Computed values

O on the N site (ON) (site 5 of 6) in AlBN2 [Cm] (1 out of 18) was studied in rev-vdW-DF2, where its energy of substitution equals -2.17 eV.

The (110) face of CuAu-type NaBi (thickness t = 9.6 Å) was studied in GGA-PBEsol (remark: doubtful), where its D(E) averaged from about 0.2 eV below to about 0.2 eV above E_F equals 0.353 states/eV per atom.

Within GGA-PBE, the (110) surface of zinc-blende GaP [F-43m] (13.5 Å film) is found to have a CBM depth below vacuum of 4.26 eV. When it is measured, the electron affinity is 3.74 eV ((110) face, photoemission ionisation energy less the band gap).

A 2D form of Ga2SeS was studied in MACE-MPA-0 (machine-learned potential) (remark: doubtful: the cell and its end members may not have kept one structure), where its mixing energy relative to isostructural GaSe and GaS sheets equals 7.927 meV/atom.

Within GGA-PBEsol, a 2D form of In3Ga3S3Te2Se (remark: doubtful) is found to have a valence band maximum below the vacuum level of 5.59 eV.

The (101) face of SrRh2Ge2 [I4/mmm] (thickness t = 3.9 Å) was studied in GGA-PBE, where its surface energy per unit area equals 1.20 J/m^2.

Within rVV10, SnGeTe3 [P21/c] is found to have a cell volume per atom of 34.7 A^3/atom.

P substituting for Si (next to 4 Si) in SnSi3 [R3m] (1 in 21) was studied in SCAN (remark: doubtful: it includes the strain energy of another functional's geometry), where its energy of substitution equals 0.66 eV.

Pd3Au2Ag [Amm2] was studied in EAM (force field), where its bulk modulus equals 167 GPa.

Ga on the Al site (GaAl) (site 2 of 3) in D023 ZrAl3 [I4/mmm] (4.17% Ga doping) was studied in r²SCAN, where its D(E) averaged from about 0.4 eV below to about 0.4 eV above E_F equals 0.243 states/eV per atom.

Sn on the Ti site (SnTi) in Ti2ZrN3 [I4/mmm] (1 out of 10) was studied in r²SCAN, where its D(E) averaged from about 0.4 eV below to about 0.4 eV above E_F equals 0.374 states/eV per atom.

Pb3CdSn2Te4Se2 [Cmmm] was studied in GGA-PBEsol, where its theoretical density equals 7.546 g/cc, its ⟨d_NN⟩ equals 3.053 Å, its a-axis lattice constant equals 6.205 Å, its b-axis lattice constant equals 18.66 Å, its c equals 6.233 Å and its mean interatomic distance between tellurium and its 6 nearest neighbouring atoms equals 3.121 Å.